Simulation summary

compound & symmetry & system & method & remark & result & observed \\
\hline
mercuric chloride (HgCl$_2$) & I-42d & - & DFT-PBE & - & average volume per atom 36.7 Å^3/atom & HgCl2 (Pnma): volume 27.37 Å³/atom (diffraction) \\
BeGeAs$_2$ & R3m & on the lattice of BeSnAs2 & DFT-PBE & - & DOS within ~0.2 eV of E$_F$ 0.081 states/eV per atom & - \\
InGaO$_3$ & R3c & - & DFT-PBE & - & average volume per atom 11.5 Å^3/atom & InGaO3 (P63/mmc): volume 11.42 Å³/atom (diffraction) \\
ordered K$_3$OBr$_{0.5}$I$_{0.5}$ & P4/mmm & - & PBE+D3(BJ) & - & computed E$_{gap}$ 0.98 eV & - \\
FeO4 & C2/c & on the lattice of RuO4 & r2SCAN+D3(BJ) & doubtful & m$_h$* (harmonic average over directions) 3.328 m₀ & - \\
NaNCO & R3m & +0.8% uniaxial strain along [0001] & DFT-PBE & - & average volume per atom 14.9 Å^3/atom & unstrained NaNCO (R3m): volume 13.93 Å³/atom (diffraction) \\
TiNbMo$_2$N$_4$ & Cm & - & DFT-PBE & - & ΔE$_f$ -0.97 eV/atom & - \\
Ta3SnSe6 & P63/mcm & - & MACE-MPA-0 (machine-learned potential) & - & elastic tensor component C$_{44}$ 23.89 GPa; VRH Poisson's ratio 0.270; aggregate compressional wave velocity V$_P$ 3.590 km/s; transverse wave speed c$_T$ in a polycrystalline solid 2.015 km/s; Debye temperature (elastic) 230.7 K & - \\